DFT results

In2Al3P3Sb2 (R3m, #160)
functional: r²SCAN
remark: without LO-TO splitting
ω_max(Γ): 436 1/cm

Cu2ZrP2 (P-3m1, #164), same cell size and shape as Cu2ZrAs2
functional: HSE12
remark: without LO-TO splitting
ω_max(Γ): 295 1/cm

1T-TaS2, -1.2% equibiaxial strain in (0001)
functional: r²SCAN+D3(BJ)
remark: without LO-TO splitting
ω_max(Γ): 386 1/cm
observed: unstrained TaS2 (2H, P63/mmc): highest zone-centre phonon = 400 cm⁻¹ (Raman spectroscopy)

TiGaSi (Cmcm, #63), -1.2% equibiaxial strain in (001)
functional: GGA-PBEsol
remark: without LO-TO splitting
ω_max(Γ): 402 1/cm

Mg2Zn3S4Se (I-4m2, #119)
functional: GGA-PBEsol
remark: without LO-TO splitting
ω_max(Γ): 395 1/cm

SrAuIn2Ge (I4mm, #107)
functional: GGA-PBEsol
remark: without LO-TO splitting
ω_max(Γ): 208 1/cm

Lu2ZrRh (P4/mmm)
functional: HSE
remark: without LO-TO splitting
ω_max(Γ): 133 1/cm

HgCd2Zn3Te6 (P3m1, #156)
functional: HSE
remark: without LO-TO splitting
ω_max(Γ): 189 1/cm